{"compound": "trigonal FePtNi2", "space_group": "P-3m1", "method": "EAM (force field)", "remark": "without LO-TO splitting", "maximum zone-center phonon frequency (no LO-TO splitting) [cm-1]": 307}
{"compound": "tetragonal Li3Ge2", "space_group": "P4/mbm", "method": "PBE", "remark": "doubtful", "density of states within about 0.2 eV of the Fermi energy [states/eV per atom]": 0.279}
{"compound": "Mg2ZnO3", "space_group": "P-3m1", "system": "-1.2% biaxial strain in the (0001) plane", "method": "LDA", "electron effective mass [m_0]": 0.34}
{"compound": "Na3SbS4", "space_group": "I-43m", "system": "at 0.5 GPa", "method": "r2SCAN", "electron effective mass [m_0]": 0.86}
{"compound": "α-Ga2O3", "system": "ε_biax = -0.5% in the (0001) plane", "method": "PBE", "orientationally averaged effective hole mass (harmonic average) [m_0]": 1.404, "E(ε) − E(0) [meV/atom]": 0.782, "mean in-plane stress σ∥ (positive = tensile) [GPa]": -2.181}
{"compound": "tetragonal BaMo2As2", "space_group": "I4/mmm", "method": "SevenNet-l3i5 (machine-learned potential)", "lowest optical-branch frequency at the BZ center (negative for an imaginary mode) [cm-1]": 60.17}
{"compound": "orthorhombic Ni6GaBi", "space_group": "Pmm2", "method": "PBEsol", "density of states within about 0.2 eV of the Fermi energy [states/eV per atom]": 0.821}
{"compound": "monoclinic WTeMo2O12", "space_group": "Cm", "system": "ε_biax = -1% in the (001) plane", "method": "HSE06@PBE", "calculated direct gap Eg,dir [eV]": 2.583}
{"compound": "monoclinic LuFe2O4", "space_group": "C2/m", "system": "ε_biax = +1% in the (001) plane", "experiment": "LuFe2O4 (R-3m): optical gap 0.5 eV (roughly, the onset of charge transfer from Fe²⁺ to Fe³⁺, at an unstated temperature, from optical transmittance, on a single crystal)", "method": "PW91", "remark": "doubtful: the gap is so narrow that the bands may be crossed or inverted", "calculated bandgap energy [eV]": 0.04}
{"compound": "Cd5S4Se", "space_group": "R3m", "method": "PBEsol", "average volume per atom [Å^3/atom]": 25.5}
{"compound": "tetragonal LaYAl2O6", "space_group": "I-42m", "method": "PBEsol", "remark": "doubtful", "orientationally averaged effective hole mass (harmonic average) [m_0]": 1.051}
{"compound": "trigonal ZrTa3Nb4N8", "space_group": "P3m1", "system": "(0001) in-plane biaxial strain of +1%, no out-of-plane cell relaxation", "method": "rev-vdW-DF2", "density of states within about 0.4 eV of the Fermi energy [states/eV per atom]": 0.240}